DFT-PBEsol predicts that ZrTiN2 (P-6m2) has a unit cell dimension a of 3.048 Å, a c of 5.255 Å, a theoretical density of 6.562 g/cm^3, a mean nearest-neighbour (NN) spacing of 2.176 Å, a shortest N nearest-neighbour distance of 2.156 Å and a longest N bond length in the first coordination shell of 2.238 Å.
PET-MAD-S 1.6 (machine-learned potential) predicts that ordered Ta0.5Nb0.5P (P-6) has a formation enthalpy of -0.44 eV atom⁻¹.
DFT-PBE gives Ge3SSeTe (Cm) (+0.8% uniaxial strain along [001]) a cell volume per atom of 25.1 Å^3/atom.
PET-OMat-S (machine-learned potential) predicts that ordered Si0.5Ge0.5 (P-6m2) (-1.5% biaxial strain in the (10-10) plane) has a strain energy of 5.287 meV/atom and an average in-plane stress (tensile positive) of -2.600 GPa.
DFT-PBE gives Ti8Si5Ge3 (C2/m) (-3% biaxial strain in the (100) plane, other dimensions held) a mean nearest-neighbour (NN) spacing of 2.559 Å, a shortest Ti nearest-neighbour distance of 2.535 Å and a longest Ti bond length in the first coordination shell of 3.060 Å.
DFT-r2SCAN gives monoclinic HfO2 (P21/c) a calculated minimum direct band gap of 4.666 eV. In the lab, HfO2 (P21/c) shows a smallest direct gap of 5.61 eV (monoclinic, powder, 300 K, diffuse reflectance).
DFT-r2SCAN predicts that Ti3V3Al2C4 (titanium vanadium aluminum carbide) (P3m1) has a formation enthalpy of -0.78 eV atom⁻¹.
DFT-PBEsol gives monoclinic BaBiO3 (C2/m) (+2.25% shear strain between [010] and [001]) (remark: doubtful) a DOS near E_F (about ±0.2 eV) of 0.044 states/eV per atom.
DFT-PBE gives BiAsO4 (I41/a) a unit cell dimension a of 5.159 Å, a c of 11.87 Å, a theoretical density of 7.316 g/cm^3, a mean nearest-neighbour (NN) spacing of 1.852 Å, a shortest Bi nearest-neighbour distance of 2.438 Å and a longest Bi bond length in the first coordination shell of 2.538 Å. Measurements on it find a = 5.085, c = 11.69 Å (tetrarooseveltite, scheelite type) and a density of 7.64 g/cm³ (tetrarooseveltite, scheelite type, from X-ray cell).
DFT-PBE gives TiVGe2Si2 (F222) (-1.6% uniaxial strain along [100]) a cell volume per atom of 14.3 Å^3/atom.
DFT-PBEsol gives Ag2Mg2CO (R3m) (+1.6% biaxial strain in the (0001) plane) a DOS near E_F (about ±0.2 eV) of 0.335 states/eV per atom, a strain energy of 2.817 meV/atom and an average in-plane stress (tensile positive) of 1.809 GPa.
LAK gives Pb2ZrHfO6 (I4mm) a m_e* of 0.34 m_0.
EAM (force field) gives the Co-Ni compound Co3Ni (Pm-3m) a cell volume per atom of 11.9 Å^3/atom.
PBE+U predicts that GdPd3Ga2 (P6/mmm) has a unit cell dimension a of 9.664 Å and a c of 4.096 Å.
DFT (LDA) predicts that Cd2PbSSe2 (I-4m2) (on the lattice of Cd2HgSSe2) (remark: doubtful) has a m_h* (harmonic average over directions) of 0.854 m_0.
r2SCAN+rVV10 gives MoGe2 (molybdenum germanide) (Pnma) (+1% uniaxial strain along [001]) a calculated band gap of 0.00 eV. When unstrained MoGe2 (phase not stated) is measured, the band gap is 0 eV (metallic, no gap).